NiAs-type SnCu
functional: PBEsol
a-axis length: 4.123 Å
c-axis lattice parameter: 4.967 Å
density ρ: 8.278 g/cm³
mean nearest-neighbour distance: 2.584 Å
shortest interatomic contact: 2.484 Å
measured: a = 4.198, c = 5.096 Å (NiAs type, 298 K)

CsKH2F4 (I422), neutral K-on-Cs antisite, under -1.5% of biaxial strain in the (001) plane, 32-atom cell
functional: PBEsol
calculated widest DOS gap near the Fermi level E$_F$: 6.543 eV
calculated E$_{LUMO}$ − E$_{HOMO}$: 6.543 eV

LuCo$_3$B$_2$ (#191)
functional: r2SCAN
calculated energy gap: 0.00 eV
measured: band gap 0 eV (a metal, no gap)

MgW, slab model of the (100) surface, about 12 Å thick, with In for the outermost Mg
functional: PBE
mean nearest-neighbour distance: 2.710 Å
thickness excluding van der Waals radii: 10.57 Å
shortest interatomic distance between a substituted site and the remainder of the film: 2.893 Å

MnP-type NiSi (Pnma), (100) surface, 10.2 Å film
functional: RPBE
remark: doubtful: it includes the strain energy of another functional's geometry
surface formation energy: 1.99 J m-2

ZnCdAl$_4$O$_8$ (#216)
functional: MACE-MPA-0 (machine-learned potential)
formation energy per atom: -2.67 eV/atom

InGaSe$_2$ (#187), In-site Hg, 1 in 8
functional: optB88-vdW
remark: doubtful: the moment doesn't fit the electron count, so bands are partly filled on this k-mesh
net spin magnetic moment per cell: 0.556 Bohr magnetons
largest atomic spin magnetic moment: 0.026 Bohr magnetons

GaAlO$_3$ (#155), neutral Al vacancy, 40-atom cell, from the pure elements
functional: PBEsol+D3(BJ)
remark: doubtful: it includes the strain energy of another functional's geometry
formation energy E$_f$: 12.58 eV

Hf$_3$Zr$_2$N$_5$ (#12), (100) surface plane, 14.0 Å film
functional: PBE
mean nearest-neighbour distance: 2.182 Å
slab thickness between the outermost nuclei: 12.58 Å
shortest interatomic contact: 2.034 Å

ScInN$_2$ (#166), (10$\bar{1}$0) surface plane, 3.8 Å film
functional: PBEsol
surface formation energy: 1.79 J m-2

AgAl3 (C2/m)
functional: PBE+D3(BJ)
cell volume per atom: 16.1 Å3/atom

GaAl$_3$N$_4$ (#215)
functional: revPBE
calculated widest DOS gap near the Fermi level E$_F$: 3.519 eV
calculated E$_{LUMO}$ − E$_{HOMO}$: 3.519 eV
measured: Al0.75Ga0.25N (alloy, wurtzite, P63mc): band gap 5.25 eV (film, 300 K, deep-UV photoluminescence)